Na2LiAlF6 [Fm-3m] / GW (G₀W₀@r²SCAN) / calculated bandgap energy 12.2 eV
magnesium titanium oxide (Mg3TiO4) [P2/c] / r2SCAN meta-GGA / maximum on-site magnetic moment 1.20 μB / magnetic polarization J 0.00 T / FM stabilisation energy against the most favourable competing order -13 meV per magnetic atom
KYSiSe4 [P212121] / r²SCAN+rVV10 / D_calc 4.04 g/cm3 / energy relative to competing phases 6 meV atom⁻¹ / cohesive energy (E_coh) 4.41 eV atom⁻¹
Mg3Nb6O11 [P-3m1] / DFT (PBE) / formation energy from the elements -2.4 eV atom⁻¹
manganese chromium selenide (Mn3Cr2Se6) [C2/m] / r2SCAN meta-GGA / maximum on-site magnetic moment 4.26 μB / magnetic polarization J 0.00 T / FM stabilisation energy against the most favourable competing order -3.8 meV per magnetic atom
hafnium cobalt nickel silicide (Hf2Co3Ni3Si4) [P6/mmm] / r2SCAN meta-GGA / formation energy from the elements -0.6 eV atom⁻¹
zircon-type YPO4 / r2SCAN meta-GGA / formation energy from the elements -3.3 eV atom⁻¹
TlSb [Pm-3m] / r²SCAN+rVV10 / D_calc 9.57 g/cm3 / energy relative to competing phases 215 meV atom⁻¹ / cohesive energy (E_coh) 2.38 eV atom⁻¹ / N(EF) 0.54 per eV per atom
VNS4 [P-1] / r²SCAN+rVV10 / D_calc 2.53 g/cm3 / energy relative to competing phases 23 meV atom⁻¹ / cohesive energy (E_coh) 4.21 eV atom⁻¹
manganese titanium oxide (MnTi2O4) [P41] / r²SCAN+U / maximum on-site magnetic moment 4.02 μB / magnetic polarization J 0.43 T / FM stabilisation energy against the most favourable competing order -23 meV per magnetic atom
KAgV2O6 [C2/c] / r²SCAN+U / V/N 16 A^3/atom
Ce2Ir5B2 [R-3m] / r2SCAN meta-GGA / V/N 15 A^3/atom; vs expt.: volume = 15.16 Å³/atom (diffraction)